DFT results

* Ce₂O₃ in P3̄m1: r2SCAN+U volume per atom 15.9 Å³ per atom; vs experiment: Ce2O3 (P321): volume = 15.80 Å³/atom (diffraction)
* AsTeO4Br in P21/m: r2SCAN+rVV10 volume per atom 16.7 Å³ per atom
* Ti₂C in Pn3̄m: r²SCAN volume per atom 15.7 Å³ per atom
* V₃PdSb₃ in P1: r2SCAN+rVV10 volume per atom 19.3 Å³ per atom